{"formula": "HfSn3S8", "sg": "C2/m", "case": "isolated sheet, layer count 2", "xc": "rev-vdW-DF2", "electron affinity [eV]": 5.97}
{"formula": "HZO(010) surface", "sg": "P21/m", "case": "5.4 Å thick layer", "xc": "DFT-PBEsol", "electron affinity [eV]": 2.79}
{"formula": "InSbTe3", "sg": "R3m", "case": "isolated sheet, 1-layer", "xc": "DFT (LDA)", "remark": "doubtful", "electron affinity [eV]": 4.84}
{"formula": "Sc2AlN3", "case": "thin (10-10)-oriented layer, slab thickness ca. 8 Å, Miller indices {211} in the underlying cubic lattice, Lu substitution at the outermost Sc positions", "xc": "r2SCAN+rVV10", "electron affinity [eV]": 2.88}
{"formula": "tetragonal rutile tin dioxide(100) surface", "case": "7.2 Å thick layer", "measured": "SnO2 (P42/mnm): electron affinity 4.8 eV", "xc": "DFT-r2SCAN", "electron affinity [eV]": 6.12}
{"formula": "Ge4H", "case": "isolated sheet", "xc": "rSCAN", "electron affinity [eV]": 3.98}
{"formula": "aluminum arsenide(110) surface", "case": "6.1 Å thick layer", "measured": "AlAs (F-43m): electron affinity 3.5 eV (approximate value)", "xc": "HSE06@PBE", "electron affinity [eV]": 4.78}
{"formula": "Pb2SSe", "sg": "Pmn21", "case": "(100) surface, 8.6 Å film", "xc": "DFT-PBE", "electron affinity [eV]": 3.43}
{"formula": "Pb4S2SeTe(100) surface", "sg": "C2/m", "case": "7.0 Å thick layer", "xc": "DFT-PBE", "electron affinity [eV]": 4.71}
{"formula": "Sn2GeSi", "sg": "P3m1", "case": "(11-20) surface, 8.6 Å film, hydrogen-capped", "xc": "DFT-PBEsol", "electron affinity [eV]": 3.71}
{"formula": "zinc blende ZnS(110) surface", "case": "7.7 Å thick layer", "measured": "electron affinity 3.8 eV ((110) face, photoemission ionisation energy minus band gap)", "xc": "DFT-PBE", "electron affinity [eV]": 3.69}
{"formula": "antifluorite potassium sulfide(111) surface", "case": "12.9 Å thick layer", "xc": "DFT-r2SCAN", "electron affinity [eV]": 0.78}
{"formula": "SbBr3", "sg": "R-3", "case": "sheet, 2 layers", "xc": "r2SCAN+D4", "electron affinity [eV]": 3.86}
{"formula": "α-LiFeO2-type lithium indium oxide(001) surface", "case": "9.5 Å thick layer", "xc": "HSE06@PBE", "electron affinity [eV]": 4.02}
{"formula": "MgHgZnTe3(11-20) surface", "sg": "P3m1", "case": "9.0 Å thick layer", "xc": "DFT-PBE", "electron affinity [eV]": 3.48}
{"formula": "GaBP2(11-20) surface", "sg": "P3m1", "case": "7.0 Å thick layer", "xc": "HSE06@PBE", "electron affinity [eV]": 3.92}
{"formula": "alpha-cristobalite SiO2", "sg": "P41212", "case": "(001) surface, 7.1 Å film", "measured": "SiO2 (amorphous): electron affinity 0.9 eV (298 K)", "xc": "DFT-HSE06", "electron affinity [eV]": 4.07}
{"formula": "Ge3Sb6Se2STe9", "case": "isolated sheet", "xc": "DFT-HSE06", "remark": "doubtful", "electron affinity [eV]": 4.65}
{"formula": "Ga3P2As", "sg": "I-4m2", "case": "(100) surface, 5.8 Å film", "xc": "DFT-PBE", "electron affinity [eV]": 4.86}
{"formula": "Sb4SSeTe4", "sg": "Cm", "case": "isolated sheet, 1-layer", "xc": "PBE+D3(BJ)", "remark": "doubtful", "electron affinity [eV]": 4.69}
{"formula": "CsLuS2(11-20) surface", "sg": "R-3m", "case": "4.0 Å thick layer", "xc": "DFT-PBE", "electron affinity [eV]": 2.10}
{"formula": "magnesium metasilicate(100) surface", "sg": "C2/m", "case": "20.8 Å thick layer", "xc": "DFT-PBE", "electron affinity [eV]": 3.34}
{"formula": "In2AsSb(11-20) surface", "sg": "P3m1", "case": "8.9 Å thick layer", "xc": "DFT-PBEsol", "electron affinity [eV]": 3.96}
{"formula": "SnGeBi4Te8", "sg": "C2/m", "case": "isolated sheet, layer count 2", "xc": "DFT (LDA)", "electron affinity [eV]": 4.33}
{"formula": "BeZn2S2Se(010) surface", "sg": "Imm2", "case": "11.1 Å thick layer", "xc": "DFT-PBE", "electron affinity [eV]": 3.16}
{"formula": "MnBi2Se2Te2", "sg": "R3m", "case": "isolated sheet, layer count 2", "xc": "rev-vdW-DF2", "remark": "doubtful", "electron affinity [eV]": 4.15}
{"formula": "Cu2O", "sg": "Pn-3m", "case": "(111) surface, 7.3 Å film", "measured": "Cu2O (cuprite, Pn-3m): electron affinity 3.1 eV (300 K, approximate value)", "xc": "DFT-PBE", "electron affinity [eV]": 4.33}
{"formula": "Bi2Sb4Se3Te6", "sg": "C2/m", "case": "sheet, 2 layers", "xc": "r2SCAN+D4", "electron affinity [eV]": 4.35}
{"formula": "Ge2SSe", "sg": "P21/m", "case": "isolated sheet, layer count 3", "xc": "DFT-PBEsol", "electron affinity [eV]": 3.69}
{"formula": "Ge5Si(11-20) surface", "sg": "P3m1", "case": "8.1 Å thick hydrogen-passivated film", "xc": "DFT-HSE06", "electron affinity [eV]": 3.24}
{"formula": "Sc2In3AlN6(010) surface", "sg": "C2/m", "case": "14.4 Å thick layer", "xc": "DFT-HSE06", "electron affinity [eV]": 3.09}
{"formula": "argutite (germanium dioxide)", "case": "(100) surface, 11.1 Å thick layer", "xc": "DFT (LDA)", "electron affinity [eV]": 6.53}